DFT results

compound  space group  case  functional  remark  result  observed
triclinic As4O7Se  P-1, #2  -  rev-vdW-DF2  doubtful  average electron effective mass 1.32 m_0  -
orthorhombic CoLaPt3Rh  Imma, #74  -  r2SCAN+rVV10  not the ground state  magnetic moment 0.45 Bohr magnetons per atom  -
RbAuSe  Cmcm  -2% biaxial strain in the (001) plane  GGA-PBEsol  -  cell volume per atom 31.3 Å³ per atom  unstrained RbAuSe (Cmcm): volume 31.76 Å³/atom (diffraction)
Sr2LuFeO6  Fm-3m  +2% biaxial strain in the (001) plane, other dimensions held  GGA-PBEsol  not the ground state  largest atomic spin magnetic moment 2.358 μB; E(ε) − E(0) 10.57 meV per atom; mean biaxial stress (tension positive) 6.841 GPa  -
trigonal HfRh8Zn3  P3m1, #156  -  r2SCAN+SOC  -  formation energy from the elements -0.18 eV per atom  -
Sc4ZrCd5  P4/mmm  -  HSE12s  -  cell volume per atom 22.1 Å³ per atom  -
tetragonal CuInSn  P4mm, #99  -  PET-OMAD-S (machine-learned potential)  -  incompressibility 57 GPa  -
rhombohedral Co4Mn3Pt  R3m, #160  -  GGA-PBEsol  doubtful  D(E) averaged from about 0.2 eV below to about 0.2 eV above E_F 1.341 states/eV per atom; spin polarisation of the electronic states near the Fermi level -24.85 %; largest atomic spin magnetic moment 1.638 μB  -
orthorhombic ordered Ba0.5Sr0.5ZrO3  Imm2, #44  +1% uniaxial strain along [100]  GGA-PBEsol  doubtful  harmonic average of the effective mass of holes over crystal directions 2.444 m_0  -
monoclinic O6PbSr2Zr  C2/m, #12  -  optB88-vdW  doubtful: it includes the strain energy of another functional's geometry  formation energy from the elements -2.84 eV per atom  -
monoclinic C4H10F4GeS2  P2_1/c, #14  -  HSE06+D3  -  cell volume per atom 10.2 Å³ per atom  volume 10.28 Å³/atom (120 K, diffraction)
trigonal MgSe2Te4Zn5  P3m1, #156  +1.2% biaxial strain in the (0001) plane  DD-RSH-CAM  -  calculated min. direct gap 1.944 eV  -